DFT results

Within SG4, Nb2Mo2SeTe7 (P3m1) is found to have an average DOS within approximately ±0.4 eV of the Fermi level of 0.498 states/eV per atom.

triclinic MnCuO2 (P-1) (uniaxial [100] strain of +2%) was studied in PBEsol+SOC, where its net spin moment equals 0.00 Bohr magnetons per atom.

Within G0W0+BSE, VS2H (R3m) (+1% uniaxial strain along [1-100]) is found to have a binding energy of the first direct exciton of 0.145 eV, an E_opt (first bright exciton) of 2.915 eV and a 589 nm refractive index with excitonic contributions included of 3.983.

orthorhombic Hg2Mg2S3Se (Cmm2) (fixed Mg2Cd2S3Se cell) was studied in GAM, where its calculated direct band gap equals 1.110 eV.

tetragonal Y2Ba2Si2O (I4/mmm) was studied in DFT-r2SCAN, where its volume equals 27.4 Å^3/atom.

Within MS2, a 2D sheet of Mo2WS6 (under an in-plane biaxial strain of +4.5%) is found to have a VBM depth below vacuum of 5.80 eV.

tetragonal BiBa2I (P4/mmm) was studied in PET-OMat-S (machine-learned potential), where its bulk modulus B0 equals 23 GPa.

rhombohedral Al4C3 (R-3m) was studied in DFT-PBEsol, where its volume equals 11.5 Å^3/atom. When it is measured, the volume is 11.42 Å³/atom (diffraction).

orthorhombic BiIn2Cu3 (Amm2) (pressure: 5 GPa) was studied in PET-MAD-S 1.6 (machine-learned potential), where its volume equals 18.1 Å^3/atom.

Within SG4, wurtzite ZnPo (+3% (0001) biaxial strain, out-of-plane dimension fixed) is found to have a strain-induced change in total energy of 14.84 meV atom⁻¹ and an average in-plane stress (tensile positive) of 2.554 GPa.

monoclinic PtNbS2Se2 (Pm) (pressure: 3 GPa) was studied in DFT (LDA), where its average DOS within approximately ±0.2 eV of the Fermi level equals 0.489 states/eV per atom.

La4PbAsTe2 (P2/m) was studied in DFT-r2SCAN, where its average DOS within approximately ±0.2 eV of the Fermi level equals 0.343 states/eV per atom.

CsNaZnS2 (C2/c) was studied in DFT-PBEsol, where its calculated electronic band gap equals 2.45 eV.

Cu3SbSe4 (I-42m) (+2% uniaxial strain along [001], other dimensions held) was studied in DFT-PBEsol, where its calculated electronic band gap equals 0.00 eV. When unstrained Cu3SbSe4 (I-42m) is measured, the band gap is 0.3 eV.

Ba3La6CoCu2 (P-31m) was studied in vdW-DF-cx, where its average DOS within approximately ±0.4 eV of the Fermi level equals 1.568 states/eV per atom.

Within DFT-HSE06, trigonal Al3In3P2As4 (P3m1) (under biaxial strain of +1.5% in the (0001) plane) is found to have a volume of 25.2 Å^3/atom.

Within DFT-PBEsol, monoclinic VAg2CuS3Se (Cm) is found to have a hole effective mass (harmonic mean over directions) of 0.758 m_e, a polycrystalline shear modulus in the Voigt-Reuss-Hill approximation of 15.48 GPa, a VRH Young's modulus of 40.34 GPa, a ν_VRH of 0.303 and a longitudinal sound velocity vl (polycrystalline) of 3.494 km/s.

Mo2Zr2S5Te3 (P3m1) (on the lattice of Mo2W2S5Te3) was studied in DFT-HSE06, where its net spin moment equals 0.07 Bohr magnetons per atom.

trigonal VMnInF6 (P312) (uniaxial [11-20] strain of -1.2%) was studied in PBEsol+U, where its net spin moment equals 0.78 Bohr magnetons per atom.

trigonal PtZnF6 (P-31c) was studied in DFT-r2SCAN, where its second-order elastic constant C33 equals 101.8 GPa, its second-order elastic constant C44 equals 42.33 GPa, its ν_VRH equals 0.271, its longitudinal sound velocity vl (polycrystalline) equals 3.730 km/s, its aggregate shear-wave velocity VS equals 2.089 km/s and its Debye temperature (elastic) equals 301.4 K.

wurtzite InN (P63mc) (+1.5% shear strain between [11-20] and [1-100]) was studied in DFT-HSE06, where its calculated electronic band gap equals 0.70 eV. Experimentally, unstrained InN (P63mc) has a band gap of 0.67 eV (direct).

Within DFT-PBEsol, FePd4Ni4 (I4/mmm) (+1.5% biaxial strain in the (110) plane) is found to have a net spin moment of 0.78 Bohr magnetons per atom.

Within GFN1-xTB (tight binding), hexagonal NbS2 (P6_3/mmc) (remark: doubtful: it relaxed to a cell whose proportions differ from the given one's by over 8%) is found to have a volume of 15.5 Å^3/atom.

rhombohedral SnVO2 (R-3m) was studied in DFT-PBEsol (remark: without LO-TO splitting), where its highest phonon wavenumber at q = 0 (without LO–TO splitting) equals 484 cm⁻¹.

Pb2HgTe2Cl2 (C2/m) was studied in DFT-PBEsol (remark: doubtful), where its me* equals 0.26 m_e.

tetragonal In3Pd4La2Si (P-4m2) was studied in DFT-r2SCAN, where its volume equals 21.8 Å^3/atom.

Within DFT-r2SCAN, orthorhombic Sc4SbS2 (Cmcm) (-4.5% (001) biaxial strain, out-of-plane dimension fixed) is found to have a mean nearest-neighbour (NN) spacing of 2.502 Å, a shortest Sb–neighbor distance in the first coordination shell of 2.797 Å and a maximum distance from Sb to its first-shell neighbors of 2.866 Å.

tetragonal CoMnSi (I4mm) was studied in LDA (VWN), where its net spin moment equals 0.73 Bohr magnetons per atom.

Hf6CoTe2 (P-62m) (on the lattice of Hf6CoSe2) was studied in WC, where its average DOS within approximately ±0.2 eV of the Fermi level equals 0.522 states/eV per atom.

Within DFT-HSE06, Fe3Pd4Si (I4/mmm) (remark: not the ground state) is found to have a net spin moment of 0.00 Bohr magnetons per atom.

tetragonal Al5FeHf (P4/mmm) (-3.6% (110) biaxial strain, out-of-plane dimension fixed) was studied in rMS-RPBEl, where its strain-induced change in total energy equals 40.74 meV atom⁻¹ and its average in-plane stress (tensile positive) equals -12.14 GPa.

Within DFT-PBEsol, tetragonal Sn5NiU (P4/mmm) (remark: without LO-TO splitting) is found to have a highest phonon wavenumber at q = 0 (without LO–TO splitting) of 162 cm⁻¹.